* orthorhombic ordered In0.4Al0.6As0.6P0.4 (#44), under 2 GPa pressure: DFT (PBEsol) atomic volume 23.2 Å^3/atom
* C54 titanium disilicide, uniaxial strain ε = -1.2% along [100]: DFT (PBEsol) atomic volume 13.7 Å^3/atom; vs experimental value: unstrained TiSi2 (Fddd): volume 14.14 Å³/atom (diffraction)
* Na4AuBr2Cl (P2/m): r²SCAN+D4 atomic volume 25.1 Å^3/atom
* tetragonal ScCoFeGe2 (#119), under biaxial strain of -1.5% in the (001) plane: HSE06 hybrid DFT atomic volume 14.3 Å^3/atom
* Rb2SeCl4Br2 (I4/mmm): rSCAN atomic volume 29.9 Å^3/atom
* monoclinic niobium pentoxide (Nb2O5) (#12), uniaxial strain ε = +2% along [001]: PET-MAD-S 1.6 (machine-learned potential) atomic volume 17.6 Å^3/atom; vs experimental value: unstrained Nb2O5 (C2/m): volume 14.64 Å³/atom (diffraction)
* orthorhombic V5Pb (#65): r2SCAN meta-GGA atomic volume 14.8 Å^3/atom
* orthorhombic MgTa2S6 (#44): HSE06 hybrid DFT atomic volume 21.6 Å^3/atom
* BaO (P63/m): rigid-ion Morse (force field) atomic volume 35.1 Å^3/atom
* hexagonal yttrium oxide (#164): HSE06 hybrid DFT atomic volume 13.5 Å^3/atom; vs experimental value: Y2O3 (Ia-3): volume 14.81 Å³/atom (diffraction)
* NaTlS (P3m1): SCAN+rVV10 atomic volume 26.0 Å^3/atom
* orthorhombic RbAu2PSe4 (#23): HSE06 hybrid DFT atomic volume 30.9 Å^3/atom
* cubic ordered In0.75Ga0.25N (#215): mBEEF atomic volume 14.5 Å^3/atom
* K2HOCl (P21/m): r²SCAN+D4 atomic volume 20.7 Å^3/atom
* B3AlP3As (Amm2), at 4.5 GPa: HSE06 hybrid DFT atomic volume 13.8 Å^3/atom
* GaAl3N3As (P3m1), -1.6% biaxial strain in the (0001) plane: r2SCAN meta-GGA atomic volume 12.9 Å^3/atom